Simulation summary

HSE03 run on Ti2Cd (P63/mmc) finished: calculated bandgap = 0.00 eV
PET-OMat-S (machine-learned potential) run on NbOs3 (Pm-3m) finished: polycrystalline shear modulus in the Voigt-Reuss-Hill approximation = 153.6 GPa, E_VRH = 393.3 GPa, single-crystal elastic constant C11 = 444.2 GPa, single-crystal elastic constant C12 = 225.6 GPa, single-crystal elastic constant C44 = 192.9 GPa, Poisson's ratio νH in the Hill approximation = 0.280
TM run on La2CuIrAs2O2 (P-4m2, no. 115), -1.5% (001) biaxial strain finished: density of states within about 0.2 eV of the Fermi energy = 0.427 states/eV per atom
r2SCAN+D3(BJ) run on Sb4Te2S (R-3m, no. 166) finished: lattice parameter a = 4.192 angstrom, lattice parameter c = 41.87 angstrom, crystal density = 6.054 g/cm³, mean nearest-neighbor separation = 2.924 angstrom
revTPSS run on SiP2O7 (P63/m, no. 176), +2% biaxial (0001) strain at constant perpendicular cell length (remark: doubtful) finished: hole eff. mass (directional harmonic avg.) = 1.826 mₑ
DFT (LDA) run on Co2NiAl (P4/mmm, no. 123) finished: total magnetic moment per atom = 0.61 μB/atom
M11 run on beta-AgBiSe2 finished: calculated bandgap = 4.88 eV [measured: AgBiSe2 (P-3m1): band gap 0.6 eV (at an unstated temperature)]
DFT-PBEsol run on Fe4Pt2Au3 (Imm2) finished: formation enthalpy = 0.05 eV/atom
HSE06+D3 run on CHF3 (P63), at 8 GPa finished: atomic volume = 8.7 Å³ per atom
DFT-PBEsol run on Gd2S3-type Y2O3, +1.6% (001) biaxial strain finished: E_strain = 5.636 meV atom⁻¹, average in-plane stress (tensile positive) = 4.554 GPa
DFT (LDA) run on Sr2IrO4 (P4/mmm, no. 123), -3% (100) biaxial strain finished: total magnetic moment per atom = 0.00 μB/atom [measured: unstrained Sr2IrO4 (I41/acd): saturation moment per atom 0.02 μB (weak ferromagnetic moment from spin canting, approximate)]
HLE16 run on H4NiO2Br2 (C2/m, no. 12) finished: largest local spin magnetic moment μ_spin = 1.393 μB
rVV10 run on Ta2Se5 (Pmmn, no. 59), -1% (001) biaxial strain finished: calculated minimum vertical band gap = 0.728 eV
SG4 run on Pb4SSe2Te (P4/mmm) finished: polycrystalline shear modulus in the Voigt-Reuss-Hill approximation = 27.61 GPa, E_VRH = 70.38 GPa, single-crystal elastic constant C11 = 87.99 GPa, single-crystal elastic constant C12 = 59.32 GPa, single-crystal elastic constant C13 = 9.61 GPa, single-crystal elastic constant C33 = 135.4 GPa
GLLB-SC run on AgAlO2 (P63/mmc), +2.4% shear strain between [11-20] and [1-100] (remark: doubtful) finished: hole eff. mass (directional harmonic avg.) = 3.103 mₑ
SG4 run on Be2Mg5ZnS8 (C2, no. 5) finished: calculated minimum vertical band gap = 3.234 eV